[r²SCAN] AgHo₂O₄ [Cmce], (310) surface: surface formation energy = 1.29 J/m^2
[Eliashberg theory (on r2SCAN's linear response, with PBEsol's spin-orbit correction)] FeB-type HfB [Pnma]: λ × mean-squared phonon energy from r2SCAN (SOC correction included, if any) = 476 meV², logarithmic average phonon frequency ω_log = 24.9 meV
[r2SCAN+rVV10] Ti₂Si₂O₇ [C2/m]: magnetic moment per atom = 0.00 Bohr magnetons per atom
[r²SCAN] GaMn₂Ge [I4mm]: atomic volume = 15.7 Å3/atom
[r²SCAN] CuZr₄O₂ [Cmcm]: ρph(300 K) along the best-conducting direction (r2SCAN) = 40.51 micro-ohm cm
[r2SCAN+rVV10] Sn₂CuCoSc₂ [P3m1]: compression modulus = 90 GPa
[r2SCAN, with a whole hole] triclinic V₂NiO₆: cross-section σ at the first oxygen K-edge NEXAFS peak with a full 1s hole = 0.769 Mb, full-core-hole first-peak position in O 1s XAS = 530.82 eV, first inflection point of the O K-edge with a full core hole = 529.1 eV, photon energy of the most intense O 1s NEXAFS resonance with a full core hole = 543.0 eV
[r²SCAN] Zn₂MgS₃ [Cmc2₁]: r2SCAN phonon thermal conductivity in the a direction at 300 K from Boltzmann transport theory = 14.50 W/(m·K), phonon thermal conductivity along b at 300 K from r²SCAN Boltzmann transport calculations = 15.51 W/(m·K), κL along c at 300 K (r2SCAN-BTE) = 16.81 W/(m·K), Λ at κ_cum/κL = 0.5 (r2SCAN phonon BTE, 300 K) = 286.7 nm, average lattice thermal conductivity κL at 300 K without isotope scattering (Boltzmann transport equation, r2SCAN) = 16.07 W/(m·K), four-phonon contribution to the total scattering rate of heat-carrying phonons at 300 K (BTE, r2SCAN) = 10.0 %
[AMSET without the carriers' screening of phonons (r2SCAN's bands fitted to HSE06's, with spin-orbit coupling)] Mg₃Te₂Se [Cc]: relative contribution of polar optical phonons to hole scattering in the pure crystal at 600 K = 87 %, thermoelectric power factor (PF) anisotropy ratio, best/worst axis, with hole doping optimized for the best axis (AMSET, T = 600 K) = 2.5, p-type PF_max (AMSET, best axis, 600 K) = 7.0 μW/(cm K²), σ (p = 10¹⁹ cm⁻³, 600 K, AMSET) = 5 S/cm, AMSET carrier mobility at a p-type doping level of 10¹⁹ cm⁻³ and T = 600 K = 3 cm2/V·s
[HSE06] Sr₃Ge₂O₇ [I4/mmm]: theoretical energy band gap = 3.48 eV
[PBEsol] Mn₃TaHf₂ [P6₃/mmc]: theoretical energy band gap = 0.00 eV
[r²SCAN] C54-TiSi₂, spin-orbit: if heavy: r2SCAN square-wire resistivity ρ (w = 8 nm, T = 300 K, any SOC correction included) = 22.4 micro-ohm cm
[r2SCAN+rVV10] Lu₂SrS₄ [Pnma]: atomic volume = 23.3 Å3/atom
[HSE06] V₂SnO₆ [C2/m]: thermal-conductivity-weighted median phonon mean free path at 300 K from HSE06 BTE calculations = 70.6 nm, 4ph share of the total scattering rate of heat-carrying phonons at 300 K (HSE06 phonon BTE) = 4.7 %
[HSE06] In₃AgAs₂Te₂ [P4̄m2]: formation energy from the elements = -0.37 eV atom⁻¹
[Meep, on r2SCAN] SnNi₄As₃ [P6̄m2]: polarization extinction ratio (PER) of the wire grid at 248 nm = 26.2 dB, pass-axis transmittance of the wire grid at 248 nm = 50 %
[r²SCAN] Ta₅Sr₂O₉ [P4/mmm], (201) surface: surface formation energy = 1.52 J/m^2
[HSE06] SnZnF₄ [P1̄]: theoretical energy band gap = 4.11 eV
[r²SCAN] GaSc₄S₃ [I4/mmm]: formation energy from the elements = -1.75 eV atom⁻¹
[r²SCAN] ZrPbTl₂S₄ [C2/c], (310) surface: surface formation energy = 0.26 J/m^2
[Meep, on r2SCAN] Ba3CaPd [Cm], gap: HSE06: mask ΔBF between two pitches = 18.9 nm, dense L/S contrast of the mask = 96.3 %
[r2SCAN+rVV10] Ag₂SiS₃ [P2₁/c]: magnetic moment per atom = 0.00 Bohr magnetons per atom
[r²SCAN] B3 BeTe: max. principal κL (300 K, BTE, r2SCAN) = 77.62 W/(m·K)
[r2SCAN+rVV10] AlAc₃Se₆ [Cmc2₁]: max. principal κL (300 K, BTE, r2SCAN) = 2.04 W/(m·K)
[r²SCAN] Ga₃CaBa₃ [P6₃/mmc], (0001) surface: surface formation energy = 0.53 J/m^2
[r2SCAN+rVV10] shandite-type Sn₂Rh₃S₂, spin polarisation off: formation energy from the elements = -0.57 eV atom⁻¹
[r2SCAN+rVV10] GaMg₂LiSe₄ [Pmn2₁]: atomic volume = 24.6 Å3/atom
[r2SCAN+rVV10] La₂B₄O₉ [P1̄], (010) surface: surface formation energy = 1.02 J/m^2
[r2SCAN+U] glaserite-type Na₃FeP₂O₈: magnetic moment per atom = 0.00 Bohr magnetons per atom; vs measured: saturation moment per atom 0.375 μB (powder, in a saturating field, 1.4 K, pulsed-field magnetisation to 50 T)
[r2SCAN+rVV10] RbSnH [P21/m]: density = 3.82 g/cc, formation energy ΔEcp relative to the most competing phases = -19 meV/atom, cohesive energy = 2.49 eV atom⁻¹
[HSEsol] SrSn3S4 [R-3m]: atomic volume = 24.7 Å3/atom
[HSE06] Au₂CaS₂ [I4₁/amd]: formation energy from the elements = -0.92 eV atom⁻¹